First-principles data

formula; space group; case; method; remark; result; expt.
HfZrCO; No. 160; -; r2SCAN; -; "ρ 9.97 g/cm^3; E_hull (compound itself excluded from the hull) 79 meV/atom; density of states at the Fermi level 0.25 per eV per atom"; -
Y3In5; No. 63; -; r2SCAN; -; bulk modulus K 63 GPa; -
AsTeS3; No. 11; -; r²SCAN+rVV10; -; V/N 24 Å³/atom; -
Sc4Bi3Se; No. 187; spin-orbit: if heavy; the Boltzmann equation for a metal (r²SCAN, scaled by Ziman's formula, with PBEsol's spin-orbit correction); -; resistivity due to phonon scattering at 77 K, calculated with Ziman's formula 6.84 μΩ·cm; -
Fe4Ni5Zn; No. 123; double counting: fixed, bands: r2scan, kelvin: 600, wavelength: 5000; r²SCAN+DMFT at 600 K with a fixed double counting; -; "paramagnetic gap from the DMFT optics calculation 0.0 eV; DMFT-calculated reflectivity R at λ = 5000 nm 86 %; DMFT-calculated linear absorption coefficient for 5000 nm light 32.8 per μm; ∫σ_DMFT(ω)dω/∫σ_band(ω)dω for ħω below 0.5 eV 56 %; DMFT solar absorptance of a flat surface 30.7 %; visible light transmittance of a 10 nm metal film (DMFT) 23 %"; -
DyTaO4; P2/c; -; r²SCAN0; 4f levels left out; theoretical min. direct gap 7.31 eV; -
Ca2Rh3Bi5; No. 72; -; r²SCAN+rVV10; -; V/N 25 Å³/atom; -
SrLaGaO4; Cmcm; -; HSE06; -; V/N 13 Å³/atom; -
Zr5Pb3; P63/mcm; (0001) surface; r2SCAN; -; E_surf 1.4 J/m²; -
spinel sodium wolframate; -; gap: HSE06, wavelength: 589, thickness: 500; r²SCAN with independent particles and HSE06's gap, at long wavelengths; -; "zero-frequency IPA refractive index n(0) 1.793; static birefringence Δn (IPA) 0.000"; refractive index 1.679 (powder, at 589 nm, grain immersion)
Sr2BeSi2O7; No. 113; -; r2SCAN; -; static relative permittivity 8; -
Mn3Co4Al; No. 139; -; r2SCAN; -; "largest atom-resolved magnetic moment 3.01 μB; magnetization 1.54 T; abs((N_↑ − N_↓)/(N_↑ + N_↓)) at E_F 89 %; ferromagnetic stabilization energy relative to the lowest competing magnetic order 95 meV per magnetic atom"; -